{"compound": "Mn6NdSiGe5", "space_group": "P-6m2, hexagonal", "method": "PBE", "volume [Å³/atom]": 14.5}
{"compound": "GaInZnTe4", "space_group": "I-4, tetragonal", "method": "LDA", "volume [Å³/atom]": 29.8}
{"compound": "AlGaSb2", "space_group": "Cm", "method": "PBE+D3(BJ)", "volume [Å³/atom]": 29.2}
{"compound": "Ga11InLa2", "space_group": "Cm, monoclinic", "method": "PBEsol", "volume [Å³/atom]": 20.1}
{"compound": "AlGaAsSb", "space_group": "P3m1, trigonal", "method": "PBEsol", "volume [Å³/atom]": 26.0}
{"compound": "PtNa2H4", "space_group": "I4/mmm, tetragonal", "method": "SevenNet-0 (machine-learned potential)", "volume [Å³/atom]": 13.3, "measured": "volume = 13.49 Å³/atom (diffraction)"}
{"compound": "Ti2SrB2O7", "space_group": "R32, rhombohedral", "method": "PBEsol", "volume [Å³/atom]": 15.6}
{"compound": "ZrSiO4", "space_group": "P321", "method": "RPBE", "volume [Å³/atom]": 21.2, "measured": "ZrSiO4 (I41/amd): volume = 10.86 Å³/atom (diffraction)"}